Simulation summary

Li$_2$CdSiSe$_2$Te$_2$ (Fmm2) / DFT-r2SCAN / volume: 27.1 Å³/atom
orthorhombic potassium cyanide (Pmmn), +6.75% shear strain between [001] and [100] / r2SCAN+D3(BJ) / energy relative to the unstrained cell: 1.339 meV/atom / shear stress: 0.348 GPa
Ag$_2$SnTeO$_6$ (R3) / DFT-PBEsol (remark: doubtful: the cell is unstable against strain in DFT) / elastic constant C11: 189.4 GPa / elastic constant C12: 110.8 GPa / elastic constant C13: 69.58 GPa / elastic constant C33: 98.21 GPa / elastic constant C44: -9.09 GPa
1T-niobium diselenide (P$\bar{3}$m1) / rVV10 / volume: 22.7 Å³/atom [expt.: NbSe2 (P-6m2): volume 22.24 Å³/atom (diffraction)]
ε-indium monoselenide, -2% uniaxial strain along [0001] / PET-MAD-S 1.6+D3(BJ) (machine-learned potential) / volume: 28.9 Å³/atom
Ti8Hg (I4/mmm) / r2SCAN+SOC / volume: 17.5 Å³/atom
Ag$_2$In (Immm) / optPBE-vdW (remark: doubtful) / mean Fermi velocity: 11.58 10⁵ m/s
TaV$_5$Se$_4$ (Cmmm) / vdW-DF-C09 (remark: doubtful: it includes the strain energy of another functional's geometry) / energy of mixing from Ta3Se2 and V3Se2 in the I4/mmm structure: 14.12 meV/atom
LaZn2Ga3 (P6/mmm) / DFT-r2SCAN / density of states within about 0.2 eV of the Fermi level: 0.386 states/eV per atom / Drude plasma energy (mean over directions): 6.213 eV / Drude plasma energy (in the basal plane): 6.329 eV / Drude plasma energy (along c): 5.973 eV / resistivity times mean free path, ρλ (mean over directions): 11.85 10⁻¹⁶ Ω m² / resistivity times mean free path, ρλ (in the basal plane): 11.49 10⁻¹⁶ Ω m²
SrZnGaGe2 (I-4m2) / DFT-r2SCAN / lowest optical phonon at the zone centre (negative if imaginary): 66.36 cm⁻¹
CuV2O6 (P-1) / rMS-RPBEl (remark: doubtful: it includes the strain energy of another functional's geometry) / formation energy: -1.77 eV/atom
Hf2CoN (Cmcm) / DFT-HSE06 / theoretical band gap: 0.00 eV
GaB$_2$NAs$_2$ (P3m1), at 6 GPa / DFT-r2SCAN / volume: 12.6 Å³/atom
InGaAlAs3 (C2221) / DFT-PBEsol / electron effective mass: 0.04 m_e
VNbN2 (Pmm2) / DFT-PBEsol / density of states within about 0.2 eV of the Fermi level: 0.135 states/eV per atom / shear modulus (Hill average): 242.1 GPa / Young's modulus (Hill average): 586.6 GPa / Drude plasma energy (mean over directions): 1.681 eV / resistivity times mean free path, ρλ (mean over directions): 50.40 10⁻¹⁶ Ω m² / Poisson's ratio (Hill average): 0.211
RbSnInBr$_4$Cl$_2$ (C2), -1.6% biaxial strain in the (001) plane / DFT-PBEsol / volume: 36.2 Å³/atom